Calculated properties

1. ordered In₀.₅Al₀.₅N (space group P3m1): PBE0 computed minimum direct band gap 2.615 eV [experimental value: In0.5Al0.5N (alloy, wurtzite, P63mc): optical gap = 2.56 eV (film, sputtered on sapphire, degenerate n-type 10^20-10^21 cm-3, Burstein-Moss shifted)]
2. AlIn₂P₂As (space group Cm), uniaxially strained by +1% along [010]: PBE0 computed minimum direct band gap 2.498 eV
3. ordered Zn₀.₂₅Cd₀.₇₅Te (space group P4̄3m): PBE0@PBE computed minimum direct band gap 2.336 eV
4. zinc-blende BP (space group F-43m), -2% uniaxial strain along [110]: HSE06@PBE computed minimum direct band gap 3.963 eV [experimental value: BP (F-43m): smallest direct gap = 4.25 eV (film, photo- and electroreflectance)]
5. ordered Cd₀.₂₅Zn₀.₇₅S (space group P3m1): WC computed minimum direct band gap 1.438 eV [experimental value: Cd0.25Zn0.75S (alloy, P63mc): band gap = 3.2 eV (film, optical absorption)]
6. TaSbO₅ (space group I4mm), P = 7.5 GPa: HSE06@PBE computed minimum direct band gap 3.795 eV
7. antifluorite Na₂O, (110)-plane biaxial strain: +0.8%: GW (G₀W₀@LDA) computed minimum direct band gap 3.981 eV
8. ordered Ge₀.₅Si₀.₅O₂ (space group P4̄2₁m): r²SCAN computed minimum direct band gap 3.362 eV
9. RhNaO₂ (space group Fd3̄m): PBE0@PBE computed minimum direct band gap 3.858 eV [experimental value: RhNaO2 (R-3m): band gap = 1.8 eV (298 K, UV-vis diffuse reflectance)]
10. ordered Hf₀.₅Zr₀.₅O₂ (space group Pc): GGA-PBEsol computed minimum direct band gap 3.855 eV
11. GaBP₂ (space group P3m1): GW (G₀W₀@PBE) computed minimum direct band gap 1.793 eV
12. GaAl2AsSb2 (space group P3m1), -2.25% biaxial strain in the (0001) plane: B3PW91 computed minimum direct band gap 1.178 eV